Simulation summary

formula & space group & case & functional & remark & result & experiment \\
\hline
Mo$_3$Co$_3$Cu & R3m, No. 160 & under 16 GPa pressure & DFT (r2SCAN) & - & net spin moment 0.62 μB per atom & - \\
Zr$_6$CrSb$_2$ & P-62m, No. 189 & uniaxial strain ε = -1.5% along [1-100] & hybrid DFT (HSE06) & - & calculated bandgap energy 0.00 eV & - \\
PtNi$_2$Ga & I-4m2, No. 119 & under 5 GPa pressure & DFT (r2SCAN) & - & density of states within about 0.2 eV of the Fermi energy 1.214 states/eV per atom; average v$_F$ 2.266 10⁵ m/s & - \\
NaHg & R-3m, No. 166 & under 4 GPa pressure & DFT (r2SCAN) & - & theoretical density 8.107 g/cm³; mean NN distance 3.054 Å; minimum nearest-neighbour distance for Hg 3.054 Å & - \\
Fe$_5$B$_2$Ga & I4/mcm, No. 140 & using the Fe$_5$B$_2$Si cell parameters & DFT (PBEsol) & - & density of states within about 0.4 eV of the Fermi energy 0.873 states/eV per atom; spin polarisation in the vicinity of the Fermi level -43.65 %; largest on-site spin moment 1.921 μ_B & - \\
Ni8Al & I4/mmm & on the lattice of Cr8Al & DFT (PBEsol) & - & net spin moment 0.18 μB per atom & - \\
Pb$_5$Zn$_2$Se$_3$Te$_4$ & Imm2, No. 44 & - & PET-MAD-S 1.6 (machine-learned potential) & - & cell volume per atom 30.2 Å^3/atom & - \\
MnCu$_4$ZnInGa & P4/mmm, No. 123 & - & DFT (PBEsol) & - & density of states within about 0.2 eV of the Fermi energy 0.361 states/eV per atom; spin polarisation in the vicinity of the Fermi level -20.65 %; largest on-site spin moment 3.316 μ_B & - \\
C13H10N4O5 & C2 & at 0.5 GPa & HSE06+D3(BJ) & doubtful & directionally averaged hole effective mass (harmonic mean) 3.097 m₀ & - \\
Ir$_2$CoPdSi$_2$ & P3m1, No. 156 & under biaxial strain of -2% in the (0001) plane & DFT (PBEsol) & - & cell volume per atom 12.8 Å^3/atom & - \\
BeGa2Te4 & I-4 & -1% biaxial strain in the (001) plane & DFT (r2SCAN) & - & cell volume per atom 28.6 Å^3/atom & - \\
Al$_2$Au$_2$Sn & P3m1, No. 156 & - & LAK & - & density of states within about 0.2 eV of the Fermi energy 0.355 states/eV per atom & - \\
Hf3Nb2C4 & C2/m & - & DFT (r2SCAN) & - & density of states within about 0.2 eV of the Fermi energy 0.277 states/eV per atom & - \\
ScNi$_2$Pt$_2$Au & Imm2, No. 44 & under biaxial strain of +2.4% in the (001) plane & DFT (PBEsol) & - & density of states within about 0.2 eV of the Fermi energy 0.861 states/eV per atom; average in-plane stress (tensile positive) 6.287 GPa & - \\
MnSb$_4$Se$_7$ & C2/m, No. 12 & up-up-down spin configuration & LDA+U & - & largest on-site spin moment 4.439 μ_B & - \\
TiNi$_3$ & I4/mmm, No. 139 & - & hybrid DFT (HSE06) & - & density of states within about 0.2 eV of the Fermi energy 0.361 states/eV per atom; average v$_F$ 5.114 10⁵ m/s & - \\
Pb$_2$AlTaO$_6$ & P4/mmm, No. 123 & - & GW (G0W0 from HSE06) & - & threshold energy for strong absorption (10 per micrometer) 4.949 eV; reflectance (589 nm) 16.34 %; index of refraction at 589 nm 2.357; extinction coefficient κ (λ = 589 nm) 0.000; index of refraction at 193 nm 3.316; extinction coefficient κ (λ = 193 nm) 1.598 & - \\
rock-salt indium arsenide & Fm-3m, No. 225 & under 1 GPa pressure & DFT (LDA) & - & cell volume per atom 21.6 Å^3/atom & InAs (F-43m) at ambient pressure: volume 27.79 Å³/atom (diffraction) \\
Ti$_2$Fe$_7$ & Fmmm, No. 69 & - & MACE-MPA-0 (machine-learned potential) & - & lowest optical phonon frequency at Γ (imaginary shown as negative) 100.7 cm-1 & - \\
CBrN & P4/nmm, No. 129 & - & r2SCAN+D3(BJ) & - & cell volume per atom 22.6 Å^3/atom & - \\
MnPt7Si2 & I4/mmm & - & DFT (LDA) & - & density of states within about 0.2 eV of the Fermi energy 0.430 states/eV per atom; spin polarisation in the vicinity of the Fermi level 13.40 %; largest on-site spin moment 3.630 μ_B & - \\
C$_{18}$H$_{10}$S$_4$ & P-1, No. 2 & - & HSE06+D3(BJ) & - & calculated bandgap energy 1.43 eV & - \\
Ru$_3$Ir$_2$PdNi$_6$ & Pmm2, No. 25 & - & hybrid DFT (HSE06) & - & density of states within about 0.4 eV of the Fermi energy 0.905 states/eV per atom & - \\
CoFeBi$_2$O$_8$ & Cmmm, No. 65 & - & optPBE-vdW & doubtful: the result may owe much to the strain of another method's geometry & net spin moment 0.35 μB per atom & - \\